[GGA-PBE] InGaAl2N4 (I-4, No. 82), neutral In vacancy (VIn), 32 atoms per supercell, pure elements as reference: E_form = 5.19 eV
[GGA-PBE] germanium monosulfide, neutral Ge vacancy (VGe) in a sheet, 32-atom supercell, S-rich conditions: E_form = 1.23 eV
[GGA-PBEsol] palladium (I4/mmm, No. 139), neutral monovacancy (VPd), 27-atom supercell at +1% equibiaxial strain parallel to (001), pure elements as reservoirs: E_form = 1.51 eV [expt.: Pd (Fm-3m): vacancy formation energy 1.85 eV (by positron annihilation)]
[LDA] ordered Ga0.4Al0.6As (Cm, No. 8), neutral F interstitial (F_i), 30 atoms per supercell, pure elements as reference (remark: doubtful: it includes the strain energy of another functional's geometry): E_form = -3.02 eV
[BLYP] Cu3Sn (P63/mmc, No. 194), neutral Sn vacancy (VSn), 24-atom supercell, Cu-rich conditions (remark: doubtful: it includes the strain energy of another functional's geometry): E_form = 0.32 eV
[GGA-PBE] ordered Mg0.5Zn0.5O (R3m, No. 160), neutral Mg vacancy (VMg), 28 atoms per supercell, pure elements as reference: E_form = 8.17 eV
[GGA-PBEsol] ordered Ti0.5Zr0.5N (P4/mmm, No. 123), neutral H interstitial (H_i), 32 atoms per supercell, pure elements as reference (remark: doubtful: it includes the strain energy of another functional's geometry): E_form = 1.52 eV
[PET-OMat-S (machine-learned potential)] GaTe, neutral Te vacancy in a sheet, 36-atom cell, Te-rich: E_form = 2.44 eV